* B6P [R-3m]: G0W0 from r2SCAN G0W0-corrected r2SCAN minimum direct band gap 3.63 eV, ΔEg (direct minus fundamental, G0W0 from r²SCAN) 0.27 eV
* 2H-AuAlO2 [P63/mmc], start: r²SCAN: G0W0 from r2SCAN G0W0-corrected r2SCAN minimum direct band gap 2.72 eV, ΔEg (direct minus fundamental, G0W0 from r²SCAN) 0.82 eV
* CdLi2SiS4 [I-42m, No. 121]: G0W0 from r2SCAN G0W0-corrected r2SCAN minimum direct band gap 4.75 eV, ΔEg (direct minus fundamental, G0W0 from r²SCAN) 0.20 eV; vs experimental value: CdLi2SiS4 (Pmn21): band gap = 3.76 eV